First-principles data

Crystal  Symmetry  Functional  V/N [Å3/atom]  observed
NaPtTe2  R-3m, No. 166  DFT (r2SCAN)  26.3  -
Na3S4YZn  R3m, No. 160  r2SCAN+rVV10  21.0  -
Ba2O7Ru2  C2, No. 5  DFT (r2SCAN)  15.4  -
As2Eu2O7  C2/m, No. 12  DFT (r2SCAN)  16.0  -
C4I8O4Os3  P-1, No. 2  r2SCAN+rVV10  26.7  -
Ag4Li5Ti  P4/nmm, No. 129  DFT (r2SCAN)  16.3  -
VOCl  Pmmn  DFT (r2SCAN)  17.0  volume = 16.44 Å³/atom (diffraction)
Ag3NbTe4  P-43m  DFT (r2SCAN)  33.2  -
PbF2  P-62c  DFT-PBE  16.9  PbF2 (Fm-3m): volume = 17.46 Å³/atom (diffraction)
Co2InSc2  P4/mbm, No. 127  DFT (r2SCAN)  17.4  -
H3KMn  P63/mmc, No. 194  DFT (r2SCAN)  14.5  -
AcCl6Cs2Na  Fm-3m, No. 225  r2SCAN+rVV10  33.8  -
Cs6Ti2S9  Pm  r2SCAN+rVV10  32.1  -
HKMnO  Pca21, No. 29  r2SCAN+rVV10  15.8  -
FeSe2Tl  C2/m, No. 12  r2SCAN+rVV10  25.9  volume = 25.75 Å³/atom (diffraction)
NbO6Tl2V  Imm2, No. 44  DFT (r2SCAN)  14.4  -